First-principles data

We ran DFT (PBEsol) on C16 Zr2Ni (uniaxial [110] strain of +1.5%) (remark: without LO-TO splitting) and found that its highest zone-center phonon frequency is 227 cm-1.

When BaTiMnAs2O (Pmmm) is calculated with WC, the net magnetic moment is 0.51 μB/atom.

We ran DFT (r2SCAN) on NbV2Ga3 (C2/m) and found that its mean distance from the Ga site to its 12 nearest neighbours is 2.748 Å.

When WRuCoNi (Pmmm) (under biaxial strain of +2% in the (001) plane) is calculated with rev-vdW-DF2, the net magnetic moment is 0.16 μB/atom.

We ran PET-OMat-S (machine-learned potential) on PbHg2ZnTe4 (P-4m2) and found that its volume is 37.6 Å³/atom.

When YScGa2O4Se2 (I4mm) is calculated with DFT (r2SCAN), the mean electronic relative permittivity is 5.282 and the long-wavelength refractive index (mean over directions) is 2.298.

When α-As2Te3 (C2/m) (-3% uniaxial strain along [001]) is calculated with rVV10, the energy relative to the unstrained cell is 2.905 meV/atom and the uniaxial stress, positive in tension is -1.010 GPa.

When Mg2ZnO3 (I4/mmm) (uniaxial [110] strain of -2.4%) is calculated with GW (G0W0@r2SCAN), the theoretical smallest direct gap is 5.823 eV.

We ran vdW-DF-cx on KLiCdO2 (P3m1) and found that its hole mass (harmonic mean over directions) is 1.006 m_e.

When CoNi3Mn2 (P3m1) is calculated with DFT (PBEsol), the transverse speed of sound in a polycrystal is 3.707 km/s and the elastic Debye temperature is 564.5 K.

As measured, ScN (Fm-3m) has a highest zone-centre phonon of 340.7 cm⁻¹ (film, spectroscopic ellipsometry). When B1 scandium mononitride (uniaxial [111] strain of +4.5%) is calculated with WC (remark: without LO-TO splitting), the highest zone-center phonon frequency is 290 cm-1.

We ran DFT (LDA) on CdSrICl3 (R3m) and found that its mean electronic relative permittivity is 3.487, its long-wavelength refractive index (mean over directions) is 1.867 and its birefringence (extraordinary less ordinary index) is -0.175.

When In6AlAs6Sb (R3m) is calculated with DFT (r2SCAN), the lowest optical phonon at the zone centre (negative if imaginary) is 24.80 cm⁻¹.

When NaAgMgSnS4 (I-4) is calculated with DFT (PBEsol), the bulk modulus is 46 GPa.

When SrCaSn3O8 (Cm) is calculated with B3LYP, the theoretical band gap is 4.46 eV.

We ran PET-MAD-S 1.6 (machine-learned potential) on RuPb2 (I4/mcm) (at 6 GPa) and found that its lowest optical phonon at the zone centre (negative if imaginary) is 64.58 cm⁻¹.